First-principles data

GeSi5N8 (space group Pm, monoclinic), (001) in-plane biaxial strain of +0.75% by r²SCAN → calculated smallest direct gap 4.535 eV
rhombohedral BFO, at a pressure of 8 GPa by HSE → calculated smallest direct gap 3.453 eV, largest spin moment on one atom 4.099 μB [experimental value: BiFeO3 (perovskite, R3c) at ambient pressure: ordered moment = 3.7 μB (for Fe, neutron diffraction)]
RbLiMgF4 (space group P4/mmm), at 8 GPa by GGA-PBE → calculated smallest direct gap 6.010 eV
matlockite (PbFCl) (space group P4/nmm, tetragonal), -4.5% uniaxial deformation along [001], cell otherwise fixed by HSE06@PBE → calculated smallest direct gap 4.545 eV [experimental value: unstrained PbFCl (P4/nmm): optical gap = 4.59 eV (single crystal, transmission edge)]
Al3GaAs4 (space group Pm, monoclinic) by B3LYP → calculated smallest direct gap 2.246 eV [experimental value: Ga0.25Al0.75As (alloy, F-43m): smallest direct gap = 2.42 eV (300 K, Schottky barrier photoresponse)]
Sr2TiZrS6 (space group P4/mmm) by LAK (remark: doubtful: the gap is so narrow that the bands may be crossed or inverted) → calculated smallest direct gap 0.588 eV
Mg2Zn3O5 (space group R3m) by GGA-PBEsol → calculated smallest direct gap 1.161 eV [experimental value: Zn0.6Mg0.4O (alloy, wurtzite, P63mc): optical gap = 4.35 eV (film, 298 K, direct-gap plot, excitonic edge, barrier layer, optical transmittance)]
Se (elemental selenium) (space group P3_121, trigonal), +1.5% uniaxial deformation along [0001] by DFT-LDA → calculated smallest direct gap 0.253 eV [experimental value: unstrained Se (P3221): smallest direct gap = 1.95 eV (at an unstated temperature)]
Ga2PAs (space group Pmn21), -1% biaxial strain in the (001) plane by HSE06@PBE → calculated smallest direct gap 2.041 eV [experimental value: GaP0.5As0.5 (alloy, F-43m): smallest direct gap = 2.04 eV (polycrystal, 1e+17 carriers per cm³, 300 K, electroreflectance)]
PbSiC2 (space group P3m1, trigonal) by HSE → calculated smallest direct gap 1.195 eV
cubic ZrO2 (space group Fm-3m) by HSE → calculated smallest direct gap 5.349 eV [experimental value: ZrO2 (monoclinic, P21/c): smallest direct gap = 5.3 eV (electron energy loss spectroscopy)]
Ga4YN5 (space group C2/m, monoclinic) by r2SCANh → calculated smallest direct gap 2.708 eV
zinc-blende aluminium arsenide (space group F-43m, cubic), -3% uniaxial deformation along [111], cell otherwise fixed by GW (G₀W₀@PBE) → calculated smallest direct gap 2.525 eV [experimental value: unstrained AlAs (zincblende, F-43m): smallest direct gap = 3.03 eV (300 K, excitonic gap, photoluminescence)]
AuKC2N2 (space group R-3, rhombohedral) by HSE06@PBE → calculated smallest direct gap 3.338 eV
Al2GaInAsP2Sb (space group Pm, monoclinic), +1.5% [001]/[010] shear strain by GGA-PBEsol → calculated smallest direct gap 0.225 eV
HfPtSe4 (space group P2/m) by optB88-vdW (remark: doubtful: the gap is so narrow that the bands may be crossed or inverted) → calculated smallest direct gap 0.457 eV
Ga2Fe4NbTa (space group R-3m, rhombohedral) by GGA-PBE (remark: doubtful: the gap is so narrow that the bands may be crossed or inverted) → calculated smallest direct gap 0.071 eV
CuTe2Br, nanosheet, at the lattice parameters of CuTe2Cl by PBE+D3(BJ) → calculated smallest direct gap 1.136 eV
cubic cadmium(II) selenide (space group F-43m, cubic) by PBE0 → calculated smallest direct gap 2.056 eV [experimental value: band gap = 1.7 eV (zincblende, 300 K)]
In8GeSiO16 (space group P-1, triclinic), at a pressure of 6 GPa by TPSS → calculated smallest direct gap 1.415 eV
MgTiO3 (magnesium metatitanate) (space group P4mm, tetragonal) by HSEsol → calculated smallest direct gap 4.922 eV [experimental value: MgTiO3 (geikielite, R-3): band gap = 3.7 eV]
rock-salt lead(II) selenide, at a pressure of 4 GPa by LDA (VWN) (remark: doubtful: the gap is so narrow that the bands may be crossed or inverted) → calculated smallest direct gap 0.054 eV [experimental value: PbSe (rocksalt, Fm-3m) at ambient pressure: smallest direct gap = 0.29 eV (300 K)]
ZrTiO4 (space group Cmmm), -2.4% biaxial strain in the (100) plane, other dimensions held by optB88-vdW → calculated smallest direct gap 2.301 eV [experimental value: unstrained ZrTiO4 (alloy, Pbcn): band gap = 3.65 eV (diffuse reflectance at room temperature)]
wurtzite beryllium telluride, (0001) in-plane biaxial strain of +0.75% by HSEsol → calculated smallest direct gap 3.348 eV [experimental value: unstrained BeTe (F-43m): smallest direct gap = 4.1 eV (298 K)]
AlSbO4 (aluminium antimonate) (space group P3_121, trigonal) by HSE06@PBE → calculated smallest direct gap 4.700 eV
orthorhombic zinc germanium dinitride (space group Pna2_1, orthorhombic), (001) in-plane biaxial strain of -1.5% by GGA-PBEsol → calculated smallest direct gap 1.878 eV [experimental value: unstrained ZnGeN2 (Pna21): band gap = 3.2 eV]
GaHgSeTe (space group C2, monoclinic) by revPBE → calculated smallest direct gap 1.163 eV
monoclinic caustic soda, -3% uniaxial deformation along [100] by GW (G₀W₀@PBE) → calculated smallest direct gap 5.717 eV
K4GeCS6 (space group Cm, monoclinic), at the lattice parameters of Ag4GeCS6 by HSE06@PBE → calculated smallest direct gap 2.899 eV
Zn6S5Se (space group P3m1), -3% biaxial strain in the (0001) plane, other dimensions held by GLLB-SC → calculated smallest direct gap 3.038 eV
HfZrSrBaO6 (space group Pmmm, orthorhombic), at a pressure of 10 GPa by DFT-LDA → calculated smallest direct gap 3.524 eV
ZrHf3O8 (space group P1, triclinic), (001) in-plane biaxial strain of -1.5% by HSE06@PBE → calculated smallest direct gap 6.363 eV